RuPt6Ni in P4/mmm (on the lattice of RuIr6Ni) was studied in HSE06 (remark: doubtful), where its largest spin moment on one atom equals 2.245 μB.

Al2 Pu1 in Cmmm, orthorhombic was studied in PBEsol, where its largest spin moment on one atom equals 4.506 μB.

Within HSE06, Cr2 Nb1 O8 Ti1 in C222, orthorhombic (at 6 GPa) is found to have a largest spin moment on one atom of 2.512 μB.

Within LDA, Ge1 La1 Mn1 in Pmmn, orthorhombic (spins up-down-up-down) is found to have a largest spin moment on one atom of 2.652 μB. In the lab, Ge1 La1 Mn1 (P4/nmm) shows an ordered moment of 3.58 μB (for Mn, 2 K, neutron powder diffraction).